First-principles data

formula	symmetry	lab value	functional	cell volume per atom [Å^3/atom]
Sb₂O₅	C2/c	volume = 11.37 Å³/atom (diffraction)	r²SCAN	11.5
ordered Ga₀.₈Al₀.₂P	I4̄	-	HSE	20.4
ordered InP₀.₄As₀.₄Sb₀.₂	I4̄m2	-	r²SCAN	28.6
Ti₃Ir₂CuGaAl₂	Amm2	-	r2SCAN+D3(BJ)-ATM	14.7